Simulation summary

At the Boltzmann equation in r2SCAN level, ordered Ga$_{0.75}$Al$_{0.25}$N [Pm] shows an off-diagonal fraction κ$_{OD}$/κ$_{L}$ at 300 K (BTE, r2SCAN) of 0.00 %, a r2SCAN Boltzmann-transport lattice thermal conductivity anisotropy (highest/lowest direction) at 300 K of 1.30, a lattice thermal conductivity along the least conductive direction at 300 K (BTE, r2SCAN) of 126.38 W/mK, a r2SCAN Boltzmann-equation mean phonon linewidth relative to frequency at 300 K of 0.30 %, a lattice thermal conductivity (κ$_{xx}$ + κ$_{yy}$ + κ$_{zz}$)/3 at 300 K (r2SCAN, BTE) of 141.24 W/mK and an average lattice thermal conductivity at 300 K for a grain size of 20 nm (r2SCAN) of 13.1 W/mK.
According to r2SCAN, Pd$_{4}$S [P$\bar{4}$2$_{1}$c] has a ΔH$_{f}$ of -0.2 eV atom⁻¹. When Pd4S (P-421c) is measured, the formation enthalpy is -67 kJ/mol (298 K).
According to HSE06, Ba$_{2}$FeSbS$_{5}$ [Pnma] has a calculated E$_{g}$^dir of 2.30 eV. Experiment gives it a band gap of 0.95 eV (orthorhombic Pnma, powder, UV-vis-NIR absorption).
At the HSE06 level, IrPTe [P2$_{1}$3] shows a calculated E$_{g}$^dir of 2.27 eV, a mass density of 10.64 g/cm³ and a decomposition energy (negative if stable) of -22 meV per atom.
At the HSE06 level, GeBO3 [R-3] shows an optical permittivity ε$_{opt}$ of 3.90, a frequency of the lowest-lying optic mode at the zone centre of 53 1/cm and a highest phonon frequency at Γ with the non-analytical term correction of 1407 1/cm.
At the r2SCAN level, NpO$_{3}$ [R$\bar{3}$c] shows a total magnetic moment per atom of 0.0 Bohr magnetons per atom.
According to r2SCAN, VO$_{2}$F [Cc] has a ΔH$_{f}$ of -2.6 eV atom⁻¹.
At the r2SCAN level, LaPd$_{2}$PtB [P4mm] shows a calculated band gap of 0.0 eV.
According to r2SCAN, GeSi3O8 [P3221] has a lattice thermal conductivity along the most conductive direction at 300 K (BTE, r2SCAN) of 7.43 W/mK.
At the r2SCAN level, Ag [C222$_{1}$] shows a ΔH$_{f}$ of 0.0 eV atom⁻¹.
According to perturbation theory (r2SCAN), ordered Hg$_{0.75}$Zn$_{0.25}$S [I$\bar{4}$2m] (temperature: 600, bands: hse06, carriers: electrons, doping: 19) has a high-frequency dielectric constant used as input to AMSET of 8.8.
At the r2SCANh level, ZnTa$_{2}$O$_{6}$ [Imm2] shows a ΔH$_{f}$ of -2.8 eV atom⁻¹.
According to r2SCAN+rVV10, the (0001) surface of MgCdI4 [R-3m] has a γ$_{surf}$ of 0.1 J/m2.
At the r2SCAN+U level, V$_{2}$O$_{5}$ [P2$_{1}$/c] shows an atomic volume of 13 Å3/atom. Experiment gives V2O5 (Pmmn) a volume of 12.80 Å³/atom (292 K, diffraction).
At the r2SCAN level, B6C [Cmcm] shows a mass density of 2.36 g/cm³, a decomposition energy (negative if stable) of 51 meV per atom, a cohesive energy of the solid of 6.44 eV atom⁻¹ and a Fermi-level density of states of 0.03 per eV per atom.
At the r2SCAN level, perovskite CaIrO$_{3}$ shows a largest local moment of 0.46 μB, a spontaneous magnetization of 0.20 T and a Fermi-level spin polarization magnitude of 82 %. In the lab, CaIrO3 (Cmcm) shows a saturation moment per atom of 0.008 μB (polycrystal, 5 K, SQUID magnetometry).
At the PBEsol level, K2In2BiSb [P4/nmm] shows a total magnetic moment per atom of 0.0 Bohr magnetons per atom.
At the the Bethe-Salpeter equation for an X-ray absorption spectrum (on r2SCAN's bands) level, (OF2)(PF5) [C2/m] shows a σ$_{abs}$ at the first O K-edge XAS peak (BSE) of 9.66 Mb.
At the HSE06 level, TiVO$_{4}$ [Aem2] shows a calculated band gap of 2.7 eV.
At the r2SCAN+rVV10 level, LiCu$_{4}$B$_{10}$C$_{10}$N$_{10}$I$_{5}$ [Pm] shows a ΔH$_{f}$ of -0.8 eV atom⁻¹.
According to Boltzmann equation in r2SCAN+rVV10, Mg4HgCd2ZnSb16 [I222] (temperature: 300) has a r2SCAN Boltzmann-equation mean phonon linewidth relative to frequency at 300 K of 3.04 % and an off-diagonal fraction κ$_{OD}$/κ$_{L}$ at 300 K (BTE, r2SCAN) of 15.11 %.
According to r2SCAN+U, VF$_{2}$ [Pmn2$_{1}$] has a mass density of 3.86 g/cm³ and a decomposition energy (negative if stable) of 28 meV per atom. In the lab, VF2 (P42/mnm) shows a density of 3.96 g/cm³ (293 K).
According to r2SCAN, GaVO$_{4}$ [Cc] has a ΔH$_{f}$ of -2.3 eV atom⁻¹.
According to r2SCAN, ScMo$_{6}$As$_{2}$Se$_{6}$ [R$\bar{3}$] has a ΔH$_{f}$ of -0.6 eV atom⁻¹.